Computed values

According to a search for hops corrected in HSE06 (with a learned potential, which alone relaxed some or all structures), iron(II) titanate (Cc) (ion: H, by: interstitial, directions: 1) has a migration barrier for interstitial H along the easiest path, by HSE06 of 0.471 eV.
According to RPBE, a Mn2FeGe3(001) slab (Cmmm) has an adsorption energy of H by RPBE of -0.75 eV, an adsorption energy of N by RPBE of -0.57 eV and an adsorption energy of H less that of N by RPBE of -0.188 eV.
At the GGA-PBEsol level, Y12Cu5In (Immm) shows a density of 5.58 g/cm³, an energy above competing phases of 5 meV/atom and a states at Fermi level of 0.85 per eV per atom.
According to OFR2, Ti3Ni7 (C2/m) has a volume of 12 Å³/atom.
At the r²SCAN level, a Zr6Ru7Ga16(331) slab (Fm-3m) shows a surface energy of 1.6 J/m2.
According to r²SCAN, Sc4AgIn3 (Im-3m) has a mean energy of a set of vacancies of 1.06 eV.
At the HSE level, orthorhombic perovskite sodium tantalate (Pnma) shows a volume of 12 Å³/atom. In experiments on NaTaO3 (Pnma), the volume is 12.54 Å³/atom (diffraction).
At the r2SCAN+rVV10 level, Sc4GeSe3 (Pm-3m) shows a volume of 20 Å³/atom.
At the derived from r2SCAN+rVV10, and from the RPA on the lowest face (on RPBE's orbitals, with r2SCAN+rVV10's relaxation) level, Sr2(O2)F2 (C2/m) shows a Griffith toughness by the RPA of 0.297 MPa √m.
According to r2SCAN+rVV10, BiIn3S4 (Cc) has a net magnetic moment of 0.0 μB/atom.
At the r²SCAN level, a V_S^0 center in Ag3SbS4 (Pmn21) (at the S-rich extreme) shows a formation energy of 0.6 eV.
According to r²SCAN, ordered Mg0.25Hg0.25Zn0.5Se (I-4) has a bulk modulus of 57 GPa.
At the HSE06 without dispersion (on r2SCAN+D4's structures) level, lithium tellurite (C2/c) (scheme: MBD-FI, parts: layers) shows an exfoliation energy in HSE06 without a dispersion term of -1.6 meV/Å².
At the r²SCAN level, DyAu2Si2 (I4/mmm) shows a shear modulus of 49 GPa and a Young's modulus of 131 GPa.
At the RPBE level, a Pd2Au3In3(11-21) slab (P-62m) (remark: relaxed again to a volume 9% larger than its try's) shows an adsorption energy of CO by RPBE of -0.69 eV, an adsorption energy of COOH by RPBE of 0.02 eV and an adsorption energy of CO less that of COOH by RPBE of -0.71 eV.
According to r2SCAN+rVV10, US2O9 (P-1) has a volume of 14 Å³/atom.
According to r²SCAN, LuPt8 (I4/mmm) has a density of 20.15 g/cm³, an energy above competing phases of 10 meV/atom, a cohesive energy of 6.02 eV/atom and a states at Fermi level of 1.07 per eV per atom.
According to r2SCAN+rVV10, Ti2NiRhSb2 (R3m) (remark: the magnetic order is undecided) has a net magnetic moment of 0.0 μB/atom.
At the G0W0 with spin-orbit coupling level, ordered Mg0.5Zn0.5S (P-4m2) shows a computed band gap of 4.5 eV.
At the the study of adsorption in HSE06+D4 (starting from r2SCAN's structures) level, a Rb2NiO2(110) slab (I4/mmm) shows an adsorption energy of H by HSE06+D4 of -0.46 eV.
According to r²SCAN, the (001) surface of ZrTaOs (Imma) has a surface energy of 2.9 J/m2.
At the r2SCAN+rVV10 level, KOs2O6 (I4122) shows a density of 6.73 g/cm³, an energy above competing phases of 42 meV/atom, a cohesive energy of 5.24 eV/atom and a states at Fermi level of 0.24 per eV per atom.
According to r²SCAN, a Zr10Ga3Sb3(10-12) slab (P-62m) has a work function of 3.9 eV.
According to r²SCAN, the (11-20) surface of Lu2FeAl3 (R-3m) has a surface energy of 1.6 J/m2.